We ran B3LYP on akimotoite (MgSiO3) (space group R-3) and found that its computed band gap is 8.4 eV. Experiment gives MgSiO3 (enstatite, Pbca) a band gap of 8.8 eV (300 K, normal-incidence specular reflectance).

When In6S7 (space group P2_1/m, No. 11) is calculated with DFT (PBEsol), the lattice constant c is 17.080 Å and the cell angle β is 101.74 degrees. When it is measured, c = 17.166 Å (on the paper's own axes).

When rock-salt YbSe is calculated with PBE0, the computed band gap is 1.9 eV. In the lab, it shows a band gap of 1.45 eV (upper end of a quoted experimental range).

When spinel Sn3N4 is calculated with HSEsol, the bulk modulus is 208 GPa. Experimentally, it has a bulk modulus of 149 GPa (γ, spinel, equation of state).

We ran r2SCAN0 on HoMnO3 (space group P63cm) (remark: 4f levels left out) and found that its computed band gap is 3.8 eV. In the lab, it shows an optical gap of 1.35 eV (powder, absorption edge).

When A15 V3Ge (space group Pm-3n, No. 223) is calculated with revPBE+D3, the energy of formation is -0.4 eV per atom. As measured, it has a formation enthalpy of -141.2 kJ/mol (cubic, 298 K).

We ran HSE06 hybrid DFT on Sr2Bi2O5 (space group Pnma, No. 62) and found that its lattice constant a is 14.607 Å, its lattice constant b is 6.158 Å and its lattice constant c is 7.670 Å. In experiments on it, a = 14.307 Å (powder XRD, on the paper's own axes).

We ran DFT (PBE) on GdAgGe (space group P-62m, No. 189) and found that its lattice constant a is 7.231 Å and its lattice constant c is 4.266 Å. In experiments on it, a = 7.154, c = 4.237 Å (single crystal, single-crystal X-ray diffraction).

We ran HSEsol on PdH (space group Fm-3m, No. 225) and found that its volume is 8 Å³ per atom. Experimentally, it has a volume of 8.12 Å³/atom (diffraction).

We ran r2SCAN+rVV10 on NaSmP2S6 (space group P2_1/c, No. 14) and found that its lattice constant a is 11.541 Å, its lattice constant b is 7.304 Å, its lattice constant c is 11.045 Å and its cell angle β is 111.41 degrees.

We ran SCAN on tetragonal LaC2 and found that its lattice constant a is 3.947 Å and its lattice constant c is 6.562 Å. Experiment gives it a = 3.94, c = 6.572 Å (body-centred tetragonal).

We ran HSE06+D3 on spinel HgCr2S4 (remark: D3 may have made this false; without LO-TO splitting) and found that its top optical phonon is 405 cm⁻¹.

We ran HSE06 hybrid DFT on TbPO4 (space group I4_1/amd, No. 141) and found that its isotropic shear modulus is 63.5 GPa, its isotropic Young's modulus is 166 GPa, its isotropic Poisson's ratio is 0.311, its elastic constant C11 is 268 GPa, its elastic constant C12 is 28.7 GPa and its elastic constant C13 is 98.4 GPa.

When Cs2Hg6S7 (space group P4_2nm, No. 102) is calculated with B3LYP, the computed least direct gap is 1.56 eV. When it is measured, the band gap is 1.61 eV.

When zinc-blende GaAs (space group F-43m, No. 216) is calculated with HSEsol, the electronic permittivity is 10.8. In experiments on GaAs (F-43m), the electronic permittivity is 10.9 (300 K).

When SrHI3O9 (space group P2_1/c, No. 14) is calculated with vdW-DF3-opt2, the energy of formation is -1.0 eV per atom.

When AsSeI (space group P2_1/c, No. 14) is calculated with r2SCAN+D3, the energy of formation is -0.2 eV per atom.

When perovskite KZnF3 (space group Pm-3m) is calculated with r2SCAN0, the lattice constant a is 4.025 Å. Measurements on it find a = 4.06 Å (E2_1 (perovskite type)).

We ran r2SCAN0 on KTP-type TlTiO(PO4) and found that its electronic permittivity is 3.78.

When spinel MnFe2O4 is calculated with PBEsol, at 300 K with vibrations, on the crystal relaxed again in that, the volume is 10 Å³ per atom. As measured, it has a volume of 10.96 Å³/atom (diffraction).

We ran PBE0 on orthorhombic NdFeO3 and found that its energy of formation is -2.7 eV per atom. As measured, NdFeO3 (Pnma) has a formation enthalpy of -1360 kJ/mol (compiled experimental thermochemistry).

When Cs2SO4 (space group Pnma, No. 62) is calculated with PBE+D3 (remark: the highest polar mode's), the TO phonon at Γ is 1085 cm⁻¹.

We ran r2SCAN+rVV10 on tetragonal BiOBr and found that its volume is 21 Å³ per atom. In the lab, BiOBr (P4/nmm) shows a volume of 20.64 Å³/atom (diffraction).

When K2SiO3 (space group P2_1/c, No. 14) is calculated with DFT-LDA, the volume is 16 Å³ per atom. Measurements on it find a volume of 16.80 Å³/atom (diffraction).